formula & space group & system & lab value & theory & result \\
\hline
rutile hafnium dioxide & - & - & - & mBJ & average electron effective mass 0.88 mₑ \\
MoTe2 & P21/m & - & a = 6.328, b = 3.475, c = 13.861 Å (1T' monoclinic, single crystal, synchrotron XRD, on the paper's own axes), density 7.67 g/cm³ (β, monoclinic) & PBE+D3(BJ) & a-axis lattice constant 6.336 Å; cell parameter along the b axis 3.469 Å; cell length c 13.27 Å; crystallographic density D_x 8.019 g/cm³; mean nearest-neighbour (NN) spacing 2.729 Å; angle between the a and c axes of the conventional cell 94.05 deg \\
CuGaSe2 & Cm & - & CuGaSe2 (I-42d): volume 21.76 Å³/atom (293 K, diffraction) & LDA & V/N 21.1 Å^3/atom \\
Ga4NP2As & R3m, #160 & - & - & PBE & V/N 19.2 Å^3/atom \\
Nb2PtPdSi2 & Pmn21, #31 & - & - & PBEsol & mean density of states in a window of roughly ±0.4 eV centred on E_F 0.572 states/eV per atom \\
CrMn2Fe3Ge2 & R3m, #160 & - & - & PBE & formation enthalpy -0.09 eV per atom \\
RhCo3Si4 & R3, #146 & (0001) plane strained biaxially by +2.4% & - & MACE-MPA-0 (machine-learned potential) & V/N 11.8 Å^3/atom \\
B2PN & P-4m2, #115 & - & - & r2SCAN & average electron effective mass 0.30 mₑ \\